Calculated properties

InAl$_{2}$As$_{3}$ (Imm2), constrained to the InAl$_{2}$P$_{3}$ lattice
functional: PBEsol+SOC
calculated band gap: 1.01 eV

tetragonal NaAlH$_{4}$, -1.5% biaxial strain parallel to (001)
functional: LDA
calculated band gap: 4.26 eV

FePO4 (Cmcm), -2% biaxial strain in the (001) plane
functional: PBE
calculated band gap: 0.00 eV

MgCdTe$_{2}$ (P3m1)
functional: HSE06@PBE
calculated band gap: 1.95 eV

Bi2In2SeTe5, sheet
functional: PW91
calculated band gap: 0.58 eV

Co$_{3}$PtNi$_{4}$Si$_{4}$ (Pm), +1.2% [010]/[100] shear strain
functional: PBE
calculated band gap: 0.00 eV

CaLa$_{2}$HfZn$_{4}$ (R-3m), [0001] axis strained uniaxially by +2%
functional: SCAN
calculated band gap: 0.00 eV

BaSrTi$_{2}$O$_{6}$ (R3m), +1% biaxial strain parallel to (0001)
functional: HSEsol
calculated band gap: 3.57 eV
observed: Ba0.5Sr0.5TiO3 (alloy, Pm-3m): optical gap = 3.2 eV (film, spin-coated at 8000 rpm on Si(100), annealed 850 C, reflectance Tauc plot)

CdCO3 (R-3c), lattice fixed to that of MnCO3
functional: HSEsol
calculated band gap: 5.22 eV

AlP (F-43m), constrained to the AlAs lattice
functional: PBE0@PBE
calculated band gap: 3.16 eV
observed: unstrained AlP (F-43m): band gap = 2.5 eV (0 K)

AlBN$_{2}$ (P-6m2)
functional: GW (G0W0@PBE)
calculated band gap: 4.08 eV

BiIn2GaO6 (R3)
functional: PBEsol
calculated band gap: 1.96 eV

ZrTe$_{2}$ (P-3m1), (0001) plane strained biaxially by +1%, remaining dimensions unchanged
functional: PBE+D3(BJ)
calculated band gap: 0.00 eV

MnCoSe (F-43m), on the lattice of MnCoTe
functional: revPBE
calculated band gap: 0.00 eV

Si$_{2}$GeSn (P-4m2), (110) plane strained biaxially by +1%, remaining dimensions unchanged
functional: LDA
remark: doubtful: the gap is so narrow that the bands may be crossed or inverted
calculated band gap: 0.04 eV

ScTaMn4 (P-6m2), +1.6% biaxial strain in the (0001) plane
functional: PBE
calculated band gap: 0.00 eV

SiGe$_{3}$ (P-6m2), [1-100] axis strained uniaxially by +1%
functional: AM05
remark: doubtful: the gap is so narrow that the bands may be crossed or inverted
calculated band gap: 0.11 eV

Zr$_{2}$SSe$_{3}$ (P3m1)
functional: PBE+D3(BJ)
calculated band gap: 0.16 eV

Hf6TaSi7 (C2/m)
functional: RPBE
calculated band gap: 0.00 eV

FeAs (Fm-3m)
functional: WC
remark: not the ground state
calculated band gap: 0.00 eV
observed: FeAs (Pnma): band gap = 0 eV (metallic, no gap)

Ba2ScTaO6 (P4/mmm)
functional: HSE06
calculated band gap: 2.41 eV
observed: Ba2ScTaO6 (Fm-3m): band gap = 4.66 eV (powder, diffuse reflectance)

WTiC (R3m), constrained to the ZrTiC lattice
functional: vdW-DF
calculated band gap: 0.00 eV

CdHgZr$_{2}$S$_{6}$ (R32), +0.8% biaxial strain parallel to (0001)
functional: PBEsol
calculated band gap: 0.72 eV

CaZn$_{2}$P$_{2}$ (P-3m1), +1% biaxial strain parallel to (0001)
functional: PBEsol0
calculated band gap: 2.03 eV

In$_{2}$Ga$_{6}$Se$_{5}$S$_{3}$ (P3m1), pressure: 1 GPa
functional: PBE+D3(BJ)
calculated band gap: 0.77 eV

BaSrRuHfO$_{6}$ (F-43m)
functional: HSEsol
calculated band gap: 0.00 eV

Mg4GeSiO8 (P3m1)
functional: LAK
calculated band gap: 4.64 eV

Mn5O8 (C2/m), -1.2% uniaxial strain along [010]
functional: PBEsol
calculated band gap: 0.00 eV

rutile RhO$_{2}$, [110] axis strained uniaxially by +0.75%
functional: PBEsol
calculated band gap: 0.00 eV

As$_{2}$Si$_{3}$O$_{9}$ (P6$_{3}$/m)
functional: HSE06@PBE
calculated band gap: 6.35 eV

spinel Co$_{3}$O$_{4}$, -3% biaxial strain parallel to (001)
functional: PBE
calculated band gap: 0.19 eV

hexagonal GaP
functional: GW (G0W0@PBEsol)
calculated band gap: 1.99 eV
observed: GaP (P63mc): band gap = 2.19 eV (nanostructure, film, 10 K, photoluminescence excitation)